{"compound": "CaIn2Se4", "space_group": "R-3m", "method": "HSE06+D3", "volume [Å³ per atom]": 28.0}
{"compound": "Fe2SiB2", "space_group": "P4/mbm", "method": "DFT-r2SCAN", "net magnetic moment [μB per atom]": 0.63}
{"compound": "Sb2ZnZr6", "space_group": "P-62m, No. 189", "method": "DFT-r2SCAN", "bulk modulus [GPa]": 116}
{"compound": "Sc4Ti9C11", "space_group": "C2/m", "method": "DFT-r2SCAN", "formation energy [eV per atom]": -0.86}
{"compound": "B3InTa3", "space_group": "Cmcm, No. 63", "method": "DFT-r2SCAN", "net magnetic moment [μB per atom]": 0.00}
{"compound": "Cl3CsSn", "space_group": "Pnma, No. 62", "method": "r2SCAN+rVV10", "formation energy [eV per atom]": -1.70}
{"compound": "Pt3Ta", "space_group": "Pmmn, No. 59", "system": "(010) surface plane", "method": "DFT-r2SCAN", "surface energy [J/m²]": 2.00}
{"compound": "Pt3Sc", "space_group": "P63/mmc, No. 194", "experiment": "Pt3Sc (Pm-3m): formation enthalpy = -380 kJ/mol", "method": "DFT-r2SCAN", "formation energy [eV per atom]": -1.10}
{"compound": "Bi3SbS6", "space_group": "Pm", "method": "DFT-r2SCAN", "calculated least direct gap [eV]": 1.30}
{"compound": "Co3Mn2O8", "space_group": "Imm2, No. 44", "method": "r2SCAN+U", "volume [Å³ per atom]": 10.2}
{"compound": "Bi2Cs2InZn", "space_group": "Ibam, No. 72", "method": "r2SCAN+rVV10", "density [g/cm³]": 6.29, "energy above competing phases [meV/atom]": 29, "cohesive energy [eV/atom]": 2.23, "states at Fermi level [per eV per atom]": 0.12}
{"compound": "LiNSn", "space_group": "P63mc, No. 186", "method": "r2SCAN+rVV10", "net magnetic moment [μB per atom]": 0.00}
{"compound": "LiO8Sb3", "space_group": "P21/c, No. 14", "system": "(101) surface plane", "method": "DFT-r2SCAN", "surface energy [J/m²]": 1.49}
{"compound": "B2LaRu3", "space_group": "P6/mmm, No. 191", "system": "(11-21) surface plane", "method": "RPBE", "adsorption energy of whole N2 in RPBE [eV]": -0.92}
{"compound": "rhombohedral BaO3Ti", "system": "ion: H, by: interstitial, directions: 1", "method": "a search for hops corrected in HSE06 (with a learned potential, which alone relaxed some or all structures)", "migration barrier for interstitial H along the easiest path, by HSE06 [eV]": 0.48}
{"compound": "K2BiTeS", "space_group": "P-1", "method": "DD-r2SCANH with spin-orbit coupling", "excess of the least direct gap over the band gap by DD-r2SCANH [eV]": 0.03}
{"compound": "protoenstatite (MgO3Si)", "experiment": "MgO3Si (enstatite, Pbca): band gap = 8.8 eV (300 K, normal-incidence specular reflectance)", "method": "DFT-HSE06", "calculated band gap [eV]": 6.63}
{"compound": "delafossite CoPdO2", "space_group": "R-3m", "method": "DFT-r2SCAN", "formation energy [eV per atom]": -1.07}
{"compound": "HfTa", "space_group": "Cmmm, No. 65", "method": "DFT-r2SCAN", "volume [Å³ per atom]": 19.8}
{"compound": "AlAs2Cs6Li5S2Te2", "space_group": "Pccm, No. 49", "method": "r2SCAN+rVV10", "volume [Å³ per atom]": 29.6}
{"compound": "IrAsS", "space_group": "Pca21", "method": "DFT-r2SCAN", "calculated band gap [eV]": 1.68}
{"compound": "GeO5Sr3", "space_group": "P4/ncc, No. 130", "method": "DFT-HSE06", "calculated band gap [eV]": 4.58}
{"compound": "L12 AlTi3", "experiment": "AlTi3 (P63/mmc): volume = 16.72 Å³/atom (300 K, diffraction)", "method": "DFT-r2SCAN", "volume [Å³ per atom]": 16.6}
{"compound": "Rb7Al6Si6", "space_group": "Fmmm", "method": "DFT-PBEsol", "share of the equilibrium shape on its main form of face [%]": 78, "elongation of the equilibrium shape": 1.07}
{"compound": "Bi2Mg5NiO9", "space_group": "Aem2, No. 39", "method": "PBE0", "calculated least direct gap [eV]": 3.19, "density [g/cm³]": 6.27, "energy above competing phases [meV/atom]": 57}
{"compound": "Ag2Al2NiPd2", "space_group": "I4/mmm, No. 139", "method": "DFT-r2SCAN", "density [g/cm³]": 8.89, "energy above competing phases [meV/atom]": 9, "cohesive energy [eV/atom]": 4.22, "states at Fermi level [per eV per atom]": 0.29}
{"compound": "Al2MgP4Si", "space_group": "I-42m, No. 121", "system": "(102) surface plane, slab: large", "method": "the study of adsorption in HSE06+D4 (starting from r2SCAN's structures)", "remark": "at this coverage", "adsorption energy of H by HSE06+D4 [eV]": -0.19}
{"compound": "Ti4C3As", "space_group": "P63/mmc", "method": "DFT-PBEsol", "formation energy [eV per atom]": -0.95}
{"compound": "CuBe3AlO5", "space_group": "P63mc", "method": "r2SCAN+U", "volume [Å³ per atom]": 8.0}
{"compound": "Ba2H2O4", "space_group": "C2/m, No. 12", "method": "DFT-HSE06", "calculated band gap [eV]": 4.89}
{"compound": "Na2O7Sn3", "space_group": "P-1, No. 2", "method": "r2SCAN+rVV10", "net magnetic moment [μB per atom]": 0.00}
{"compound": "Gd2Mo3O12", "space_group": "P213", "method": "DFT-r2SCAN", "remark": "the magnetic order is undecided", "largest atomic moment [μB]": 6.86, "magnetisation [T]": 0.00, "lead of parallel spins over the best other order [meV per magnetic atom]": 0.0}